Calculated properties

Task: estimate the r²SCAN result for Al4NPSbAs [I-4].
Answer: V/N 19.5 Å3/atom

Q: What does r²SCAN give for MoZr7 [P4/mmm]?
A: The DOS within ~0.2 eV of E_F is 1.491 states/eV per atom.

Task: estimate the PET-MAD-S 1.6 (machine-learned potential) result for Mg3CuAl3Ge2 [P-62m].
Answer: enthalpy of formation -0.18 eV per atom

Q: What does HSE give for LuY2La3Se3S3 [Cm]?
A: The enthalpy of formation is -2.17 eV per atom.

Task: estimate the optB88-vdW result for SnNi3N [Pm-3m] (-1.5% isotropic strain within the (111) plane).
Answer: lowest optical phonon frequency at Γ (imaginary shown as negative) 23.80 cm⁻¹

Task: estimate the HSE result for InZn4La [Cmmm] (remark: without LO-TO splitting).
Answer: highest optical phonon frequency at Γ 212 cm⁻¹

Q: What does PET-MAD-S 1.6 (machine-learned potential) give for In2Cu2STe3 [C2]?
A: The V/N is 27.7 Å3/atom.

Task: estimate the r2SCAN+rVV10 result for Pt2CuAl [P4/mmm].
Answer: DOS within ~0.2 eV of E_F 0.180 states/eV per atom and mean carrier speed at the Fermi energy 6.465 10⁵ m/s

Q: What does TASK give for AlInNa2Se2S2 [C2]?
A: The hole effective mass (harmonic mean over directions) is 0.898 m0.

Q: What does GGA-PBEsol give for ScGa5InP7 [R3m]?
A: The average electron effective mass is 0.89 m0.

Task: estimate the r2SCAN+rVV10 result for PtCoHf2Ge2 [P3m1].
Answer: DOS within ~0.2 eV of E_F 0.437 states/eV per atom

Task: estimate the GGA-PBEsol result for Ba2Au [I4/mmm].
Answer: DOS within ~0.2 eV of E_F 0.813 states/eV per atom and mean carrier speed at the Fermi energy 4.247 10⁵ m/s

Measurements on GaNi2Ti (Fm-3m) find a volume of 12.71 Å³/atom (diffraction).
Q: What does DFT-LDA give for GaNi2Ti [P4/mmm]?
A: The V/N is 12.2 Å3/atom.

Task: estimate the SOGGA result for In2SrBaO6 [Fm-3m].
Answer: DOS within ~0.4 eV of E_F 0.809 states/eV per atom, polycrystalline shear modulus in the Voigt-Reuss-Hill approximation 51.22 GPa, VRH Young's modulus 133.6 GPa, largest normal-mode wavenumber at the simulation cell's Brillouin-zone center 682.2 cm⁻¹, Poisson's ratio from the Hill-averaged bulk and shear moduli 0.305 and polycrystalline longitudinal sound velocity 5.370 km s⁻¹

Task: estimate the WC result for SrPdCu2 [R-3m] (remark: doubtful).
Answer: DOS within ~0.2 eV of E_F 0.387 states/eV per atom

Q: What does r²SCAN give for Zn2Sr2O2SeTe [P3m1] (in the Ba2Zn2O2SeTe lattice)?
A: The average nearest-neighbor distance is 2.249 Å and the Sr-site bond length averaged over the 3 nearest neighbours is 2.525 Å.

Task: estimate the HSE result for Ni3Nb [Fmmm].
Answer: DOS within ~0.4 eV of E_F 0.287 states/eV per atom and largest normal-mode wavenumber at the simulation cell's Brillouin-zone center 263.9 cm⁻¹

Q: What does GGA-PBEsol give for Ba2SrCaBi2Br2 [R3m]?
A: The average electron effective mass is 0.21 m0.

Task: estimate the GGA-PBEsol result for MgHg3S2Se2 [Cmm2].
Answer: compression modulus 54 GPa

Q: What does BEEF-vdW give for AlCd4 [Immm] (in the Mg4Al lattice)?
A: The DOS within ~0.2 eV of E_F is 0.357 states/eV per atom.

Q: What does HSE06+D3 give for LaFClI [R3m] (-1.5% isotropic strain within the (0001) plane)?
A: The calculated direct band gap is 4.084 eV, the E(ε) − E(0) is 5.339 meV per atom and the average in-plane stress (σ_xx + σ_yy)/2 (tensile > 0) is -1.960 GPa.

Q: What does GGA-PBEsol give for Cd2Mg2S3Se [P3m1]?
A: The n_avg (long-wavelength limit, mean over directions) is 2.309.

Experimentally, In2O3 (Ia-3) has a formation enthalpy of -221.3 kcal/mol (298 K).
Q: What does r2SCAN+D3(BJ)-ATM give for In2O3 [Pnma] (remark: doubtful: it includes the strain energy of another functional's geometry)?
A: The enthalpy of formation is -1.66 eV per atom.

Task: estimate the HISS result for TiCu4Te4 [I-42m].
Answer: average electron effective mass 0.67 m0